Ru (ruthenium metal), -1% biaxial strain parallel to (0001) | DFT-PBEsol | volume per atom 13.1 Å³/atom; vs experiment: unstrained Ru (P63/mmc): volume 13.57 Å³/atom (diffraction)
YGaN2 (P3m1, no. 156) | MACE-MPA-0 (machine-learned potential) | volume per atom 15.3 Å³/atom
Ni4GeSi3 (R3, no. 146), +2.4% [1-100] uniaxial strain | MACE-MPA-0 (machine-learned potential) | volume per atom 11.7 Å³/atom
PdAuSn8 (C222, no. 21), -1.6% biaxial strain parallel to (010) | rSCAN | volume per atom 24.4 Å³/atom
W2Mo2S7Se (Cm, no. 8), +0.5% [001] uniaxial strain | PBE+D3(BJ) | volume per atom 17.7 Å³/atom
Sr4As2O (I4/mmm) | SevenNet-l3i5 (machine-learned potential) | volume per atom 28.1 Å³/atom
W2Mo2S7Te (P3m1, no. 156), +2.25% biaxial strain parallel to (0001) | GFN1-xTB (tight binding) | volume per atom 18.1 Å³/atom
HfW2TiSi8 (Amm2) | MACE-MPA-0 (machine-learned potential) (remark: doubtful: it relaxed to a cell whose proportions differ from the given one's by over 8%) | volume per atom 14.5 Å³/atom
Heusler MnFe2Al (Fm-3m, no. 225), +0.8% [110] uniaxial strain | CHGNet 0.3.0 (machine-learned potential) (remark: not the ground state) | volume per atom 11.4 Å³/atom
LiDyPd4 (F-43m), -0.75% biaxial strain in the (001) plane | DFT-PBEsol | volume per atom 17.0 Å³/atom
Ca3BiCl3 (Pm-3m) | DFT-PBEsol | volume per atom 29.9 Å³/atom
Zr2Ti2NbN5 (Immm, no. 71), at 4 GPa | SevenNet-l3i5 (machine-learned potential) | volume per atom 10.8 Å³/atom
Ti4VCN4 (Immm, no. 71), +1.6% biaxial strain parallel to (001) | GFN1-xTB (tight binding) | volume per atom 8.9 Å³/atom
cubic titanium monocarbide | SevenNet-l3i5 (machine-learned potential) | volume per atom 10.2 Å³/atom; vs experiment: volume 10.13 Å³/atom (diffraction)
Ta6O13 (C2/m, no. 12), +2.4% biaxial strain parallel to (001) | SevenNet-0 (machine-learned potential) | volume per atom 14.0 Å³/atom
NaSn2As2 (R-3m) | r²SCAN+rVV10 | volume per atom 25.4 Å³/atom; vs experiment: volume 25.55 Å³/atom (diffraction)